Q: What does HSE06 give for Mg2ZnAs2 in P3m1?
A: The calculated least direct gap is 1.43 eV.

Task: estimate the PBE result for CaCuF4 in I4/mcm.
Answer: calculated least direct gap 1.52 eV

Q: What does HSE06 give for KNa2N in Fm-3m?
A: The calculated least direct gap is 1.25 eV.

Q: What does PBE give for GaHfTaO6 in Cc?
A: The calculated least direct gap is 4.20 eV.

Task: estimate the HSE06 result for Cs4CaCdSe4 in Pban.
Answer: calculated least direct gap 3.08 eV

Task: estimate the r2SCAN result for MgCuAs in P63mc.
Answer: calculated least direct gap 0.09 eV

Q: What does r²SCAN0 give for benitoite-type KMgP3O9?
A: The calculated least direct gap is 8.46 eV, the density is 2.71 g/cm³ and the energy above competing phases is -10 meV/atom.

Q: What does HSE06 give for demicheleite-(Cl) (BiSCl)?
A: The calculated least direct gap is 2.68 eV.
As measured, BiSCl (Pnma) has a band gap of 1.9 eV (powder).

Q: What does r²SCAN+U give for Cs3CoO3(O2) in C2/m?
A: The calculated least direct gap is 0.89 eV.

Q: What does HSE06+D3 give for Hg3C2H2 in I213?
A: The calculated least direct gap is 3.91 eV, the density is 3.42 g/cm³ and the energy above competing phases is 782 meV/atom.

Q: What does HSE06 give for RbCdIn2P3 in P42/mmc?
A: The calculated least direct gap is 0.82 eV.

Q: What does HSE06 give for CsCdI3 in P-1?
A: The calculated least direct gap is 4.12 eV, the density is 3.60 g/cm³ and the energy above competing phases is 14 meV/atom.